DFT results

| crystal | space group | case | theory | remark | calculated energy band gap [eV] | experiment |
|---|---|---|---|---|---|---|
| CsKCd2SPo2 | Cm | +3.6% equibiaxial strain in (001), other strain components zero | HLE17 | - | 1.63 | - |
| α-SnO | - | -3% uniaxial deformation along [110], cell otherwise fixed | HSE06+D3(BJ) | - | 0.00 | unstrained SnO (P4/nmm): band gap 0.7 eV |
| In2Ga2PAs3 | P3m1 | - | DFT-HSE06 | - | 0.56 | - |
| BaSr2Bi2 | P-3m1 | - | DFT-PBEsol | doubtful: two programs disagree under PBEsol | 0.69 | - |
| MnV3P2 | I4mm | - | DFT-HSE06 | - | 0.00 | - |
| Lu4S3O4 | Amm2 | with the lattice vectors of Y4S3O4 | RS-DDH | - | 3.12 | - |
| ZnAl2SnN4 | I-4 | - | revPBE0 | - | 3.74 | - |
| Tl2SiSe3 | P-1 | -2.4% biaxial strain in the (001) plane, other dimensions held | TASK | - | 2.79 | unstrained Tl2SiSe3 (phase not stated): band gap 2.1 eV |
| Li7TaO6 | R3 | -2.25% equibiaxial strain in (11-20), other strain components zero | DFT (LDA) | - | 4.43 | - |
| Ni4Ag | Immm | - | GAM | - | 0.00 | - |
| NaAgO | Cmme | - | DD-RSH-CAM | - | 2.76 | - |
| DyNi4Sn | Cmmm | - | DFT-PBEsol | - | 0.00 | - |